DFT results

crystal & space group & system & functional & remark & result & expt. \\
\hline
Li₂MgMn₃O₈ & R3̄m & neutral Li-on-Mn antisite defect, 28 atoms/cell & DFT (PBE) & - & cell spin magnetic moment 12 μ_B; highest spin moment of any atom 2.438 μ_B & - \\
ordered Ga₀.₆₂₅Al₀.₃₇₅N & P3m1 & Ge-on-Ga substitution (site 2 of 5), substitution level 1/15 & DFT (PBE) & doubtful & substitutional energy 2.30 eV & - \\
GaAlO₃ & R32 & Zn-on-Al substitution, dopant: Zn, 12.5% & DFT (LDA) & - & cell spin magnetic moment 1 μ_B; highest spin moment of any atom 0.111 μ_B & - \\
Ge & P3̄m1 & substitutional Sb, substitution level 1/36 & DFT (PBE) & - & calculated E_LUMO − E_HOMO 0.000 eV & - \\
BaCuP & P63/mmc & S substituting for P, 1 in 8 & DFT (r2SCAN) & - & cell length a 4.179 Å; unit-cell parameter c 9.255 Å; ⟨d⟩ from the doped site to its 3 NNs 2.627 Å; change in cell volume per atom 0.050 % & - \\
CSi₃ & P3m1 & (112̄0) face, t_film = 6.8 Å & DFT (PBE) & - & specific surface energy 0.63 J/m^2 & - \\
Al₅PSbAs₃ & Cm & - & DFT (PBEsol) & - & hole effective mass (harmonic mean over directions) 0.330 mₑ; energy of mixing ΔE_mix (reference states: Al₅PAs₄ and Al₅PSb₄, both in space group Imm2) 12.69 meV per atom & - \\
LiCu₂P₂ & I4/mmm & S-on-P substitution, dopant: S, 25% & AM05 & - & density of electronic states g(E) within roughly 0.4 eV on either side of the Fermi level 0.214 states/eV per atom & - \\
Hf₂SSe₂Te & P3m1 & neutral Se-on-Te antisite defect, 24-atom simulation cell, with respect to the elemental phases & PBE+D3(BJ) & - & E_f -0.78 eV & - \\
orthorhombic NiGe & Pnma & (010) surface, 6.9 Å film & RPBE & - & work function Φ 4.20 eV & - \\
ZrTi₂Se₆ & - & two-dimensional crystal & DFT (PBEsol) & doubtful & density of electronic states g(E) within roughly 0.4 eV on either side of the Fermi level 0.229 states/eV per atom & - \\
alpha-quartz SiO2 & P3121 & (0001) surface, 9.1 Å film & DFT (PBEsol) & - & specific surface energy 2.40 J/m^2 & SiO2 (quartz, P3121): mean surface energy 0.78 J/m² (powder) \\
WSi₃C₄ & P3m1 & (112̄0) face, t_film = 7.8 Å & DFT (PBE) & - & calculated band gap Eg 0.00 eV & - \\
Ta₂Cr₃NbC₆ & Pmmm & - & PET-OMat-S (machine-learned potential) & - & atomic volume 10.3 Å^3/atom & - \\
ordered Cd₀.₅Zn₀.₅Te & P3m1 & (112̄0) face, t_film = 11.3 Å & DFT (PBE) & - & electron affinity 3.80 eV & - \\
PbCdTe₂ & R3̄m & (112̄0) face, t_film = 9.0 Å & AM05 & doubtful & work function Φ 4.91 eV & - \\
AuIn & - & (110) film, about 8 Å thick, with Ni for the outermost Au & DFT (PBE) & - & work function Φ 4.29 eV & - \\
RbAu₄In₆ & P6̄m2 & neutral In vacancy (11-fold site), 33 atoms/cell & DFT (r2SCAN) & - & average outward displacement of the defect's nearest neighbors -0.055 Å; maximum host-atom displacement Δr_max 0.191 Å & - \\
Ni2ZnCu & Fm-3m & - & WC & - & avg. Fermi velocity vF 5.995 10⁵ m/s & - \\
BN & P-6m2 & sheet, 4 layers & HSE06@PBE & doubtful & electron affinity 1.04 eV & BN (cubic, F-43m): electron affinity -0.3 eV \\
Bi₂Sb₂Se₃Te₃ & Cm & two-dimensional crystal, number of layers: 1 & HSE06@PBE & doubtful & VBM depth below vacuum 5.76 eV & - \\
K₂PdH₄ & I4/mmm & - & PET-MAD-S 1.6 (machine-learned potential) & - & E_form -0.33 eV atom⁻¹ & - \\
alpha-Zr & - & (112̄0) face, t_film = 6.4 Å & PBEsol+SOC & doubtful: the cells may differ in a second way, such as a distortion that only some of them made, so their differences needn't come from the stated change & density of electronic states g(E) within roughly 0.4 eV on either side of the Fermi level 1.444 states/eV per atom & - \\
Hf₄InAlC₂ & P6̄m2 & Cd-on-In substitution, substitution level 1/4 & DFT (PBE) & - & cell length a 3.294 Å; unit-cell parameter c 14.69 Å; ⟨d⟩ from the doped site to its 12 NNs 3.229 Å; change in cell volume per atom 0.068 % & - \\
CdMgAl2Ga2O8 & Imm2 & - & SevenNet-0 (machine-learned potential) & - & E_form -2.31 eV atom⁻¹ & - \\
ordered W₀.₅Mo₀.₅S₂ & Pmma & neutral S vacancy (next to 1 Mo and 2 W), 24 atoms/cell & HSE06@PBE & - & calculated widest gap in the density of states around EF 0.863 eV; calculated E_LUMO − E_HOMO 0.863 eV & undoped W0.5Mo0.5S2 (alloy, P63/mmc): band gap 1.4 eV (photoluminescence at ambient conditions) \\
half-Heusler ScNiSb & F-43m & (110) surface, 10.7 Å film & DFT (r2SCAN) & - & mean nearest-neighbour distance 2.552 Å; slab thickness between the outermost nuclei 8.873 Å; separation of the closest pair of atoms 2.423 Å & - \\
vacancy-ordered double perovskite Cs₂WCl₆ & - & (111) face, t_film = 12.2 Å & DFT (r2SCAN) & doubtful: the average over energy may be far from the value at the Fermi level itself, and can even change the other way & density of electronic states g(E) within roughly 0.2 eV on either side of the Fermi level 1.535 states/eV per atom & - \\
NiCu₅ & P4/mmm & (110) face, t_film = 7.1 Å & DFT (PBE) & doubtful: it includes the strain energy of another functional's geometry & specific surface energy 1.60 J/m^2 & - \\
AgTaS₃ & Cmcm & (110) face, t_film = 9.7 Å & DFT (r2SCAN) & - & specific surface energy 0.85 J/m^2 & - \\
Pt₅Rh₃ & I4/mmm & neutral Rh vacancy (next to 10 Pt and 2 Rh), -0.5% biaxial strain in the (001) plane, 32-atom supercell & DFT (r2SCAN) & - & density of electronic states g(E) within roughly 0.4 eV on either side of the Fermi level 1.505 states/eV per atom & - \\
LiAg₃ & I4/mmm & (100) face, t_film = 8.0 Å & WC & - & work function Φ 3.88 eV & - \\